Calculated properties

formula	space group	case	functional	result	observed
Ni$_{11}$Ge$_{2}$O$_{16}$	No. 2	-	r2SCAN+U	compression modulus 196 GPa	-
TiBeSi	P63/mmc	-	r2SCAN meta-GGA	formation energy per atom -0.55 eV atom⁻¹	-
BiIrSe$_{3}$	No. 62	-	r2SCAN+rVV10	density ρ 9.22 g/cm^3; energy relative to competing phases 15 meV per atom; E$_{coh}$ 4.05 eV atom⁻¹	-
MgCdZn$_{2}$Sb$_{4}$	No. 4	-	r2SCAN meta-GGA	formation energy per atom -0.15 eV atom⁻¹	-
BaMg$_{2}$Cd$_{4}$	No. 62	-	r2SCAN meta-GGA	ω$_{p}$,mid/ω$_{p}$,max (principal values) 0.93; total solar absorptance of a smooth, flat surface 30 %; T$_{vis}$ (daylight, 10 nm thick film) 19 %; localised surface plasmon Q factor (−ε$_{1}$/ε$_{2}$) for 350 nm light 1.38; reflectance R at λ = 350 nm 70 %; polarization contrast in reflectance at 350 nm 9 points	-
Ti$_{2}$CdN	No. 194	-	r2SCAN meta-GGA	formation energy per atom -1.12 eV atom⁻¹	-
Ta5As4	I4/m	-	r2SCAN meta-GGA	atomic volume 18.5 Å^3/atom	volume = 18.29 Å³/atom (diffraction)
Cu2GeTe3	Pnma	-	r2SCAN meta-GGA	compression modulus 45 GPa	-
PaSn4	I4/m	-	r2SCAN meta-GGA	atomic volume 25.7 Å^3/atom	-
Ti2Nb3Al	P-3m1	(0001) surface	r2SCAN meta-GGA	work function Φ 4.27 eV	-
Cu$_{6}$ZnGe$_{2}$(10-11)	No. 189	-	r2SCAN meta-GGA	specific surface energy 0.83 J/m²	-
Co$_{2}$FeAu$_{3}$O$_{6}$(100)	No. 12	-	r2SCAN+U	specific surface energy 0.99 J/m²	-
Ca$_{2}$OBr$_{2}$(130)	No. 72	-	r2SCAN meta-GGA	specific surface energy 0.40 J/m²	-
cubic ruthenium diselenide	-	temperature: 300, mass of: Se, mass: 32.1	Boltzmann equation in r2SCAN, with Se's mass set to 32.1	average lattice thermal conductivity at 300 K (BTE, r2SCAN) with the atomic mass of one element changed 25.67 W m-1 K-1; maximum directional κ$_{L}$ at 300 K from the r2SCAN phonon Boltzmann transport equation with one element's mass modified 25.67 W m-1 K-1; smallest principal component of the lattice thermal conductivity tensor at 300 K from the Boltzmann transport equation with r²SCAN and a modified mass for one element 25.67 W m-1 K-1; κ$_{L}$,max/κ$_{L}$,min at 300 K (r²SCAN, BTE, mass of one element modified) 1.00; isotopically pure average lattice thermal conductivity at 300 K (r2SCAN, BTE, one element's mass changed) 28.53 W m-1 K-1; average phonon linewidth-to-frequency ratio at 300 K from the r2SCAN Boltzmann transport equation with the mass of one element modified 0.30 %	-
Ag2Sn2Te3	R-3m	-	r2SCAN+rVV10	static dielectric constant κ 261.3	-
K$_{3}$InP$_{2}$(100)	No. 72	-	r2SCAN meta-GGA	ionization energy 2.29 eV	-